DFT results

According to DFT (PBE), AsCu5 [R32] has a total density of states (TDOS) at EF of 0.329 states/eV per atom.
According to DFT-LDA, ordered Sc0.5Al0.5N [C2/m] (under +1.5% shear between [010] and [100]) has a direction-averaged hole mass mh (harmonic mean) of 0.418 m_e, a strain energy per atom of 1.031 meV/atom and a tangential stress of 2.281 GPa.
At the CHGNet 0.3.0 (machine-learned potential) level, ζ-FeZn13 ((001) in-plane biaxial strain of +1%) shows a volume per atom of 14.7 Å³/atom. In the lab, unstrained FeZn13 (C2/m) shows a volume of 14.66 Å³/atom (293 K, diffraction).
According to LAK, AlGaPAs [Cm] (remark: doubtful: it includes the strain energy of another functional's geometry) has an enthalpy of formation of -0.59 eV atom⁻¹.
According to GW (G0W0 from PBE), alumina (Al2O3) [R-3] ((0001) in-plane biaxial strain of -4.5%) has a computed Eg (direct) of 9.214 eV. Experiment gives unstrained Al2O3 (α, R-3c) a band gap of 8.8 eV (direct).
At the PBE+U level, Cu2Fe4O17V6 [Cm] shows a highest spin magnetic moment among all atomic sites of 3.700 Bohr magnetons.
According to r²SCAN+D3(BJ), In3AlGa2P6 [P31m] (+2% biaxial strain in the (0001) plane) has an effective mass of electrons of 0.18 m_e.
At the PET-OMAD-S (machine-learned potential) level, cubic Laves phase LaNi2 ((001) in-plane biaxial strain of -1.5%) shows a strain energy per atom of 2.194 meV/atom and a mean in-plane stress (negative in compression) of -1.581 GPa.